Ir₂PtAl₃ (No. 123) by LDA -> elastic constant C33 281.6 GPa, elastic constant C44 113.9 GPa, Poisson's ratio (Hill average) 0.313, longitudinal speed of sound in a polycrystal 5.263 km/s, transverse speed of sound in a polycrystal 2.744 km/s, elastic Debye temperature 383.8 K
C₆H₁₀INO₂ (No. 2), external pressure of 8 GPa by PET-OMat-S+D3(BJ) (machine-learned potential) -> volume 7.5 Å³ per atom [experiment: C6H10INO2 (P-1) at ambient pressure: volume = 10.57 Å³/atom (293 K, diffraction)]